formula & space group & case & method & remark & result & measured \\
\hline
Ga2 Ir1 Sr1 & Pmmn & - & r2SCAN & - & principal EFG component Vzz at the Ir site 6.74 ×10²¹ V/m²; (Vxx − Vyy)/Vzz at the Ir site 0.28 & - \\
Fe1 O4 Os1 & I41md & osmium-189 Mössbauer spectra & r2SCAN & - & Os Mössbauer quadrupole coupling constant e²qQ -4.57 mm/s; principal EFG component Vzz at the Os site -6.41 ×10²¹ V/m²; (Vxx − Vyy)/Vzz at the Os site 0.03 & - \\
WRh4Ir2 & C2/m & - & r2SCAN & - & principal EFG component Vzz at the Ir site 4.88 ×10²¹ V/m²; (Vxx − Vyy)/Vzz at the Ir site 0.42; absolute value of the nuclear quadrupole coupling constant of iridium 96.3 MHz; highest ν_NQR(Ir) 49.5 MHz & - \\
As1 Co1 Cr1 & Pnma & - & r2SCAN with spin–orbit coupling & - & Cr orbital magnetic moment (spin quantization axis along b) -0.005 μB; Co orbital magnetic moment (spin quantization axis along b) 0.036 μB; Cr orbital moment for magnetization along the c axis -0.006 μB & - \\
Mn2 Pd1 Rh9 & P4/mmm & - & r2SCAN with spin–orbit coupling & - & Mn orbital moment for magnetization along the c axis 0.023 μB; Pd orbital moment for magnetization along the c axis 0.015 μB; mL(Mn) with spins along the a direction 0.029 μB; mL(Pd) with spins along the a direction 0.022 μB & - \\
arsenic telluride (001) (C2/m) covered by tin monosulfide (100) (Pnma) & - & - & r2SCAN+rVV10 with HSE06 band edges & this method missed its lab check & Ev(SnS) - Ev(As2Te3) -0.03 eV & - \\
ordered AgGaTe0.5Se1.5 & C2 & - & GW (G₀W₀@r2SCAN) & - & calculated smallest direct gap 1.59 eV; calculated band gap in the presence of spin-orbit coupling 1.53 eV; calculated direct gap Eg,dir with spin-orbit coupling included 1.53 eV & - \\
ordered LaSe1.75S0.25 & P1 & electrons as charge carriers & r2SCAN with spin–orbit coupling & The undoped crystal's own electrons and holes change the coefficient by 10 μV/K or more up to 10¹⁹ per cm³ at 600 K and up to 10¹⁹ at 900 K, and the second set's often at heavier doping and lower temperature too. Those values, of which some even have their sign reversed, hang on the gap, and on giving electrons and holes the same relaxation time. r2SCAN usually makes a gap too narrow & Seebeck coefficient at 900 K and a carrier concentration of 1e+19 cm⁻³ -8 μV/K & - \\
K1 Na1 Nd1 O5 Ta1 & P4/nmm & Mn incorporated on the Ta sublattice, growth conditions most conducive to defect formation & r2SCAN with HSE06 band edges & further charges may be stable & formation energy (EF = Eg/2) 0.17 eV & - \\
C15H10Cl2O & P-1 & - & r2SCAN+rVV10 shifted to the HSE06 gap & - & Abbe number Vd 8.5 & - \\
rubidium iron molybdate (RbFeMo2O8) & P-3m1 & - & LDA & - & mean atomic volume 15.4 Å3/atom & - \\
Ti4CuAuN2 & P-6m2 & - & r2SCAN & - & rigidity modulus 81.0 GPa; universal anisotropy index (5G_V/GR + KV/KR − 6) 0.61 & - \\
a-O66.67Zr33.33 & - & Cr incorporated on the Zr site, arithmetic mean over sites & HSE06 & this method failed its lab check; a learned potential made the glass & (0/-) charge transition level above the VBM 1.83 eV; (0/-) charge transition level below the CBM 3.38 eV; (-/2-) charge transition level above the VBM 3.82 eV; (-/2-) charge transition level below the CBM 1.39 eV & - \\
La2IrPd3Si4 & P-4m2 & - & r2SCAN & - & absolute value of the nuclear quadrupole coupling constant of iridium 236 MHz; highest ν_NQR(Ir) 118 MHz & - \\
Mg4MnTe4Se & I-4 & - & r2SCAN+rVV10 & - & root-mean-square displacement of Mg along one axis at 298 K 0.138 angstrom; root-mean-square displacement of Mn along one axis at 298 K 0.138 angstrom; root-mean-square displacement of Te along one axis at 298 K 0.128 angstrom; root-mean-square displacement of Se along one axis at 298 K 0.123 angstrom & - \\
Sb3 Sc1 Te6 & R-3m & hole carriers & r2SCAN with spin–orbit coupling & The undoped crystal's own electrons and holes change the coefficient by 10 μV/K or more up to 10¹⁸ per cm³ at 600 K and up to 10¹⁹ at 900 K, and the second set's often at heavier doping and lower temperature too. Those values, of which some even have their sign reversed, hang on the gap, and on giving electrons and holes the same relaxation time. r2SCAN usually makes a gap too narrow. HSE06 gives these bands a gap of 0.87 eV & Seebeck coefficient at 900 K and a carrier concentration of 1e+18 cm⁻³ -2 μV/K & - \\
Ir1 Sn4 & I41/acd & - & r2SCAN & - & principal EFG component Vzz at the Ir site 7.48 ×10²¹ V/m²; (Vxx − Vyy)/Vzz at the Ir site 0.56; absolute value of the nuclear quadrupole coupling constant of iridium 148 MHz; highest ν_NQR(Ir) 77.6 MHz & - \\
La2GaN3 & C2/c & N on Ga's site & HSE06 & - & (2-/3-) charge transition level above the VBM 1.55 eV; (2-/3-) charge transition level below the CBM 1.08 eV & - \\
Ca1 Ge2 Mn1 Rh1 & I-4m2 & - & r2SCAN with spin–orbit coupling & - & magnetocrystalline anisotropy coefficient 0.22 MJ/m³; magneto-crystalline anisotropy energy E_MCA 0.12 meV per magnetic atom & - \\
lanthanum fluoroselenide (LaSeF) & P63/mmc & - & GW (G₀W₀@r2SCAN) & - & calculated Eg 3.18 eV & band gap = 2.81 eV (powder, diffuse reflectance) \\
Cl10 Ir1 Y6 & P-1 & iridium-193 Mössbauer spectra & r2SCAN+rVV10 & - & quadrupole splitting ΔEQ of Ir 7.55 mm/s; principal EFG component Vzz at the Ir site 48.8 ×10²¹ V/m²; (Vxx − Vyy)/Vzz at the Ir site 0.14 & - \\
Cr1 P2 V1 & P-3m1 & - & r2SCAN & - & paramagnetic Curie–Weiss temperature -10 K & - \\
Bi1 Ni1 Pt1 & P-3m1 & - & r2SCAN with spin–orbit coupling & - & magnetocrystalline anisotropy coefficient 1.93 MJ/m³; magneto-crystalline anisotropy energy E_MCA 0.71 meV per magnetic atom & - \\
Ca1 Fe1 Ir1 & Imma & - & r2SCAN with spin–orbit coupling & - & mL(Ca) with the spin axis along [0 −0.95 1] 0.000 μB; mL(Fe) with the spin axis along [0 −0.95 1] 0.090 μB; mL(Ir) with the spin axis along [0 −0.95 1] 0.036 μB; mL(Ca) with spins along the a direction -0.003 μB; mL(Ir) with spins along the a direction 0.007 μB & - \\
Lu1 Mn1 Rb1 Se3 & Cmcm & - & r2SCAN with spin–orbit coupling & - & mL(Mn) with the spin axis along [0.04 1 0] 0.022 μB; Mn orbital moment for magnetization along [1 0 0] 0.021 μB & - \\
Fe1 Ni8 Pt2 & C2/m & - & r2SCAN with spin–orbit coupling & - & mL(Fe) with the spin axis along [0.30 0 1] 0.048 μB; mL(Pt) with the spin axis along [0.30 0 1] 0.086 μB; mL(Fe) with the spin axis along [−0.88 0 1] 0.053 μB; mL(Pt) with the spin axis along [−0.88 0 1] 0.095 μB & - \\
La3Al5O12 & Ia-3d & - & r2SCAN & - & effective mass of the hole polaron 6.5 m_0 & - \\
SiO2 on Si(111), graded model & - & - & r2SCAN with HSE06 band edges & the glass was annealed by switching bonds; this method missed its lab check & Ev(Si) - Ev(SiO2) 3.49 eV; internal photoemission barrier 3.68 eV & - \\
Co1 Pt8 V2 & C2/m & - & r2SCAN & - & average V Bader charge 1.38 e; average Co Bader charge 0.71 e; average Pt Bader charge -0.43 e & - \\
lead (001)/rock salt-type magnesium oxide (001) interface & - & - & r2SCAN+rVV10 & - & interfacial distance 3.28 angstrom & - \\
As2 Bi4 S3 & P-3m1 & electrons as charge carriers & HSE06 with spin–orbit coupling & - & Seebeck coefficient at 600 K and a carrier concentration of 1e+19 cm⁻³ 0 μV/K & - \\
Cl9 Cs3 Tl1 V2 & C2/m & - & r2SCAN+U+rVV10 shifted to the HSE06 gap & - & direct absorption edge (α = 1 μm⁻¹) 0.76 eV & - \\